DFT results

PBE gives Co3TiSi2 [P6/mmm] a mean atomic volume of 12.3 Å3/atom. HSE06 predicts that SrB2O3F2 [P63cm] has a mean atomic volume of 10.0 Å3/atom. r2SCAN gives TaBS4 [I41/amd] a mean atomic volume of 17.4 Å3/atom. r2SCAN gives K2HgS2 [Pbcm] a mean atomic volume of 30.9 Å3/atom. r2SCAN gives ZnCo [Fd-3m] a mean atomic volume of 12.2 Å3/atom. PBE gives AuCsTe [Pmma] a mean atomic volume of 43.0 Å3/atom. As measured, it has a volume of 39.55 Å³/atom (diffraction). r2SCAN+rVV10 predicts that Sr3Ga2O5(OH)2·2H2O [C2] (no spin) has a mean atomic volume of 10.6 Å3/atom. r2SCAN predicts that MgGeTeO6 [P312] has a mean atomic volume of 10.8 Å3/atom. r2SCAN+rVV10 predicts that AsOBr3 [Pnma] has a mean atomic volume of 28.2 Å3/atom. r2SCAN+rVV10 gives PtCu3Te2I3 [P-3m1] a mean atomic volume of 27.0 Å3/atom. PBE gives IrRu5Si4 [P4mm] (without spin polarization) a mean atomic volume of 13.0 Å3/atom. r2SCAN+U predicts that RuCrF7 [P-1] has a mean atomic volume of 12.1 Å3/atom. r2SCAN+U predicts that Ni6Bi2O11 [P-1] has a mean atomic volume of 11.6 Å3/atom. r2SCAN+U gives spinel NbCoLiO4 a mean atomic volume of 11.3 Å3/atom. r2SCAN predicts that Rh4Ge3Sb6Te3 [R3] has a mean atomic volume of 23.9 Å3/atom. r2SCAN predicts that NiMgLiH6 [F-43m] has a mean atomic volume of 7.0 Å3/atom. r2SCAN+rVV10 predicts that Ge3O4F4 [P21/c] has a mean atomic volume of 10.2 Å3/atom. r2SCAN+rVV10 gives TiK2S3 [C2/c] a mean atomic volume of 25.9 Å3/atom. r2SCAN+rVV10 gives CrAl2Cu2Se5 [C2] a mean atomic volume of 21.7 Å3/atom. HSEsol gives AgSrP [P63/mmc] a mean atomic volume of 22.7 Å3/atom. r2SCAN predicts that filled skutterudite Fe4UP12 has a mean atomic volume of 13.7 Å3/atom. r2SCAN+rVV10 predicts that MnRbCs2Cl6 [C2/m] has a mean atomic volume of 31.2 Å3/atom. r2SCAN+U gives CoNiSr2O6 [I4/mmm] a mean atomic volume of 11.2 Å3/atom. r2SCAN+U predicts that CrO [P42/m] has a mean atomic volume of 11.1 Å3/atom. r2SCAN gives UGaAl [P6/mmm] a mean atomic volume of 21.3 Å3/atom. r2SCAN gives Hf4YC5 [I4/m] a mean atomic volume of 13.1 Å3/atom. rev-vdW-DF2 predicts that BaSbO2Cl [Cmcm] has a mean atomic volume of 20.8 Å3/atom. Experiment gives BaSbO2Cl (Cmcm) a volume of 20.63 Å³/atom (diffraction). PBE predicts that Cs5GdO4 [C2] has a mean atomic volume of 29.8 Å3/atom. r2SCAN+rVV10 predicts that UO2(OH)2·H2O [P21/m] has a mean atomic volume of 11.2 Å3/atom. HSE06 gives VCrLiF6 [P-31c] a mean atomic volume of 10.7 Å3/atom. r2SCAN+rVV10 gives ReMn2Cl7 [C2] a mean atomic volume of 21.9 Å3/atom. HSEsol predicts that TlCsGe2Br6 [R3m] has a mean atomic volume of 34.7 Å3/atom.